DFT results

revPBE0 predicts that monoclinic Pb5 Sr1 Te6 (space group C2/m) (+3% biaxial strain in the (001) plane) has a theoretical smallest direct gap of 2.197 eV.
HSE gives monoclinic Hg3 Pb1 Se3 Te1 (space group Cm) a theoretical smallest direct gap of 1.257 eV.
HSE gives trigonal Al4 As3 In2 P3 (space group P3m1) a theoretical smallest direct gap of 1.764 eV.
Experimentally, N2 (Pa-3) has an optical gap of 8.5 eV (film, 6 K, VUV absorption). rev-vdW-DF2 predicts that α-N (space group Pa-3) (+0.75% shear strain between [001] and [110]) has a theoretical smallest direct gap of 7.124 eV.
HSE06@PBE gives tetragonal As1 Ba1 Cd1 F1 (space group P4/nmm) (on the lattice of BaCdSbF) a theoretical smallest direct gap of 1.397 eV.
GW (G₀W₀@r²SCAN) gives rhombohedral Al1 In1 O3 (space group R3c) (-1.5% biaxial strain in the (0001) plane, other dimensions held) a theoretical smallest direct gap of 4.750 eV.
HSE gives rhombohedral Cd1 In4 Mg1 Se8 (space group R3m) a theoretical smallest direct gap of 0.517 eV.
WC gives Cd6S2SeTe3 (space group Cm) (+2% biaxial strain in the (001) plane, other dimensions held) a theoretical smallest direct gap of 0.216 eV.
PBE0 gives tetragonal La1 O8 Ta2 Y1 (space group I-4) a theoretical smallest direct gap of 7.021 eV.
DD-RSH-CAM predicts that triclinic C10H10Cl2HgN6O2 (space group P-1) (at 6 GPa) has a theoretical smallest direct gap of 4.452 eV.
HSE predicts that rhombohedral Bi1 Cs1 In1 K1 (space group R3m) has a theoretical smallest direct gap of 0.948 eV and a hole mass (harmonic mean over directions) of 0.575 m_e.
DSH gives cubic F1 Na3 Te1 (space group Pm-3m) a theoretical smallest direct gap of 4.212 eV.
When unstrained K1 O3 Ta1 (Pm-3m) is measured, the smallest direct gap is 4.35 eV (single crystal, spectroscopic ellipsometry). SCAN predicts that cubic K1 O3 Ta1 (space group Pm-3m) (+0.5% biaxial strain in the (110) plane) has a theoretical smallest direct gap of 3.199 eV.
Experiment gives unstrained SiO2 (P42/mnm) an optical gap of 8.75 eV (single crystal, 290 K, optical absorption threshold). DD-r²SCANH gives β-cristobalite SiO2 (space group I-42d) (+2.4% biaxial strain in the (100) plane) a theoretical smallest direct gap of 10.36 eV.
As measured, unstrained CuAlS2 (I-42d) has a band gap of 3.49 eV (300 K, optical). As measured, unstrained CuAlS2 (I-42d) has a hole mass of 1.1 m_e (single crystal, heavy holes, topmost valence band V1, from exciton translation mass 1.0-1.3, exciton reflectivity analysis). HSE predicts that chalcopyrite CuAlS2 (+1% biaxial strain in the (001) plane) has a theoretical smallest direct gap of 3.156 eV, a hole mass (harmonic mean over directions) of 0.801 m_e, an energy relative to the unstrained cell of 0.801 meV/atom and a mean in-plane stress, positive in tension of 0.658 GPa.
HSE06@PBE predicts that tetragonal Cd1 S2 Zn1 (space group P-4m2) (-0.8% biaxial strain in the (110) plane) has a theoretical smallest direct gap of 2.492 eV.
LDA gives orthorhombic S (space group Cmcm) a theoretical smallest direct gap of 1.349 eV.
When B1 Cu1 S2 (I-42d) is measured, the optical gap is 3.61 eV (at an unstated temperature, by diffuse reflectance, on a powder). DD-RSH-CAM predicts that monoclinic B1 Cu1 S2 (space group P21) (-0.75% uniaxial strain along [001]) has a theoretical smallest direct gap of 2.514 eV.
HSE gives MgTl2CdF6 (space group P4/mmm) a theoretical smallest direct gap of 5.110 eV and a hole mass (harmonic mean over directions) of 1.776 m_e.
HISS predicts that Ga2CS (space group P-4m2) (on the lattice of Al2CS) has a theoretical smallest direct gap of 3.241 eV and a hole mass (harmonic mean over directions) of 0.347 m_e.
HSE gives tetragonal Ag1 Ba1 Hf1 K1 S4 (space group P-42c) a theoretical smallest direct gap of 2.655 eV and a median energy of the optical transitions of 6.941 eV.
HSE gives K2ZrI4Br2 (space group I4/m) a theoretical smallest direct gap of 3.050 eV.
CAM-B3LYP gives triclinic Au1 Cd1 F5 (space group P-1) (-0.75% biaxial strain in the (001) plane) a theoretical smallest direct gap of 7.872 eV.
HSE gives monoclinic Bi4 O9 Sc2 (space group C2/m) a theoretical smallest direct gap of 2.298 eV.
N12-SX gives trigonal Ge1 In1 Te3 (space group P-31m) a theoretical smallest direct gap of 1.284 eV.
HSE gives tetragonal In1 Na1 Se2 (space group I-42d) (on the lattice of NaInS2) a theoretical smallest direct gap of 2.758 eV and a hole mass (harmonic mean over directions) of 0.529 m_e.
In the lab, unstrained SiC (cubic, F-43m) shows a smallest direct gap of 6.0 eV (300 K). HSE gives SiC (space group P3m1) (+2.25% shear strain between [11-20] and [0001]) a theoretical smallest direct gap of 3.827 eV, a median energy of the optical transitions of 8.878 eV, an energy relative to the unstrained cell of 2.814 meV/atom and a shear stress of 3.903 GPa.
B1WC gives orthorhombic N6 O1 P4 (space group Pnnm) a theoretical smallest direct gap of 6.216 eV.
sX-LDA gives orthorhombic Ga2 Mg1 Te4 (space group Ama2) a theoretical smallest direct gap of 0.631 eV.
r²SCANh predicts that rhombohedral Bi3 In3 Te8 Zr1 (space group R-3m) has a theoretical smallest direct gap of 0.779 eV.
HSE06@PBE predicts that tetragonal Ca2 Ga1 O6 Ta1 (space group I4/m) has a theoretical smallest direct gap of 6.194 eV.
B3PW91 predicts that triclinic C2H8ClNOGe (space group P-1) (on the lattice of C2H8ClNOSi) has a theoretical smallest direct gap of 6.049 eV.